Computed values

At the PBEsol level, a Ga substitutional on Al in tetragonal In$_5$AlP$_6$ in #115 (1 out of 4) shows a lattice parameter along the a axis of 4.108 Å, a lattice parameter c of 17.41 Å, a ⟨d$_{NN}$⟩ (dopant site, 4-fold coordination) of 2.406 Å and a lattice volume change on a per-atom basis of -0.007 %. At the PBEsol level, CdHgSeTe in P3m1 shows a lattice parameter along the a axis of 4.467 Å, a lattice parameter c of 7.309 Å, a theoretical density of 6.830 g cm⁻³, an average nearest-neighbor distance of 2.689 Å and a separation of the closest pair of atoms of 2.636 Å. At the PBE level, monoclinic NaCuO$_2$ in #12 shows a lattice parameter along the a axis of 6.652 Å, a unit-cell edge length b of 2.780 Å, a lattice parameter c of 6.128 Å, a theoretical density of 4.027 g cm⁻³, an average nearest-neighbor distance of 1.996 Å and an angle between the a and c axes of the conventional cell of 120.4 degrees. Measurements on NaCuO2 (C2/m) find a = 6.351, b = 2.747, c = 6.103 Å (powder, time-of-flight neutron diffraction, on the paper's own axes). At the PBEsol level, NaLiNb2O6 in R3 shows a lattice parameter along the a axis of 5.341 Å and a lattice parameter c of 13.81 Å. At the PBEsol level, orthorhombic HfPtSi$_2$ in #31 shows a lattice parameter along the a axis of 4.076 Å, a unit-cell edge length b of 5.704 Å and a lattice parameter c of 5.241 Å. According to rev-vdW-DF2, Br substituting for Se in SiSe2 in C2/c (1 in 24) has a lattice parameter along the a axis of 11.17 Å, a unit-cell edge length b of 5.905 Å, a lattice parameter c of 5.904 Å, a ⟨d$_{NN}$⟩ (dopant site, 2-fold coordination) of 2.519 Å and a lattice volume change on a per-atom basis of -0.407 %. At the PBE level, cubic BeCo in #221 shows a lattice parameter along the a axis of 2.600 Å, a theoretical density of 6.420 g cm⁻³, an average nearest-neighbor distance of 2.252 Å and a separation of the closest pair of atoms of 2.252 Å. Measurements on it find a = 2.61 Å (CsCl type, 298 K) and a density of 6.307 g/cm³ (X-ray density). At the PBEsol level, rhombohedral Bi in #166 shows a lattice parameter along the a axis of 4.529 Å, a lattice parameter c of 11.63 Å, a theoretical density of 10.08 g cm⁻³, an average nearest-neighbor distance of 3.081 Å and a separation of the closest pair of atoms of 3.081 Å. Experimentally, Bi (R-3m) has a = 4.546, c = 11.862 Å (rhombohedral, 298 K, hexagonal axes) and a density of 9.75 g/cm³ (trigonal, 298 K). At the PBE level, Ti substituting for Hf in MoSi2-type Hf2Cu in I4/mmm (1 in 18) shows a lattice parameter along the a axis of 3.174 Å, a lattice parameter c of 11.17 Å, a ⟨d$_{NN}$⟩ (dopant site, 12-fold coordination) of 2.992 Å and a lattice volume change on a per-atom basis of -0.955 %. According to PBE, an Al substitutional on Si (site 1 of 2) in orthorhombic MgSiO$_3$ in #44 (1 out of 6) has a lattice parameter along the a axis of 2.834 Å, a unit-cell edge length b of 10.77 Å, a lattice parameter c of 5.893 Å, a ⟨d$_{NN}$⟩ (dopant site, 6-fold coordination) of 1.895 Å and a lattice volume change on a per-atom basis of 1.759 %. According to PBE, trigonal S in #152 has a lattice parameter along the a axis of 5.137 Å and a lattice parameter c of 4.407 Å. At the PBE+D3(BJ) level, α-SnO in #129 (at a (001) biaxial strain of +0.5%) shows a lattice parameter along the a axis of 3.856 Å and a lattice parameter c of 4.742 Å. In the lab, unstrained SnO (litharge type (B10), P4/nmm) shows a = 3.796 Å. At the PBE level, rhombohedral InPbTe$_2$ in #166 shows a lattice parameter along the a axis of 4.507 Å and a lattice parameter c of 22.66 Å. At the PBE level, a Sb substitutional on Ge (site 1 of 2) in orthorhombic Ge$_3$SiO$_8$ in #65 (1 out of 6) shows a lattice parameter along the a axis of 6.343 Å, a unit-cell edge length b of 6.382 Å, a lattice parameter c of 5.853 Å, a ⟨d$_{NN}$⟩ (dopant site, 6-fold coordination) of 2.032 Å and a lattice volume change on a per-atom basis of 5.698 %. According to PBEsol, trigonal TiMoN$_2$ in #164 has a lattice parameter along the a axis of 2.833 Å and a lattice parameter c of 5.530 Å. According to r²SCAN, monoclinic Ga$_2$Al$_2$GeO$_8$ in #12 has a lattice parameter along the a axis of 11.92 Å, a unit-cell edge length b of 2.943 Å, a lattice parameter c of 9.283 Å, a theoretical density of 4.910 g cm⁻³, an average nearest-neighbor distance of 1.840 Å and an angle between the a and c axes of the conventional cell of 125.1 degrees. According to PBE, hexagonal MoN in #194 has a lattice parameter along the a axis of 2.857 Å, a lattice parameter c of 11.40 Å, a theoretical density of 9.065 g cm⁻³, an average nearest-neighbor distance of 2.164 Å and a separation of the closest pair of atoms of 2.147 Å. Experimentally, MoN (hexagonal) has a density of 9.18 g/cm³ (theoretical (full) density). According to PBEsol, cubic Na$_2$HgSn in #216 has a lattice parameter along the a axis of 7.203 Å. According to PBE+D3(BJ), In substituting for Sn in ZrSnSe3Te in P3m1 (1 in 4) has a lattice parameter along the a axis of 3.833 Å, a lattice parameter c of 12.16 Å, a ⟨d$_{NN}$⟩ (dopant site, 6-fold coordination) of 2.745 Å and a lattice volume change on a per-atom basis of -1.111 %. According to PBEsol, a W substitutional on Mo in hexagonal NbMoN$_2$ in #187 (1 out of 9) has a lattice parameter along the a axis of 2.891 Å, a lattice parameter c of 5.679 Å, a ⟨d$_{NN}$⟩ (dopant site, 6-fold coordination) of 2.154 Å and a lattice volume change on a per-atom basis of 0.065 %. At the PBEsol level, an As substitutional on Se in wurtzite ZnSe in #186 (biaxial ε$_∥$ = +2% on (0001), doping level 1/18) shows a lattice parameter along the a axis of 4.059 Å, a lattice parameter c of 6.462 Å, a ⟨d$_{NN}$⟩ (dopant site, 4-fold coordination) of 2.402 Å and a lattice volume change on a per-atom basis of 0.040 %. According to PBE+D3(BJ), a Nb substitutional on W in hexagonal WMoS$_4$ in #187 (1 out of 4) has a lattice parameter along the a axis of 3.176 Å, a lattice parameter c of 11.94 Å, a ⟨d$_{NN}$⟩ (dopant site, 6-fold coordination) of 2.434 Å and a lattice volume change on a per-atom basis of 0.272 %. According to PBE, orthorhombic CdZnSSe in #25 has a lattice parameter along the a axis of 4.075 Å, a unit-cell edge length b of 4.124 Å, a lattice parameter c of 5.886 Å, a theoretical density of 4.850 g cm⁻³, an average nearest-neighbor distance of 2.463 Å and a mean nearest-neighbour (NN) distance of zinc for a coordination number of 4 of 2.443 Å. According to PBEsol, a B substitutional on Si (next to 1 C) in trigonal SnSi$_2$CGe$_2$ in #156 (with 5.56% boron and -2% equibiaxial strain parallel to (0001) in the ordered crystal's frame) has a lattice parameter along the a axis of 3.716 Å, a lattice parameter c of 9.365 Å, an average distance from the dopant atom to the nearest neighboring atom of 1.625 Å and a lattice volume change on a per-atom basis of -0.358 %.